Simulation summary

* LiCu2 in P-3m1, on the lattice of LiAg2: revPBE mean density of states in a window of roughly ±0.2 eV centred on E_F 0.352 states/eV per atom, average v_F 8.942 10⁵ m/s
* AlBN2 in P3m1, -3.6% biaxial strain in the (0001) plane: WC mean atomic volume 7.8 Å^3/atom
* layered α-lithium aluminium oxide, (0001) biaxial strain, ε = +0.5%: PET-OMat-S (machine-learned potential) mean atomic volume 8.3 Å^3/atom [experiment: unstrained LiAlO2 (P41212): volume = 10.52 Å³/atom (diffraction)]
* Al₄PAs₃ in Amm2: GFN1-xTB (tight binding) mean atomic volume 21.5 Å^3/atom
* HfNi2Si2 in I4/mmm, +2% uniaxial strain along [001]: GGA-PBEsol mean atomic volume 13.3 Å^3/atom
* WTaSe2Te2 in P3m1: PBE+rVV10L heat of formation -0.40 eV atom⁻¹
* aluminum orthoniobate (AlNbO₄) in Cmmm: GW (G₀W₀@PBE) computed smallest direct gap 3.027 eV
* Pb3SnNb2O9 in P-3m1: GGA-PBE computed E_g 1.35 eV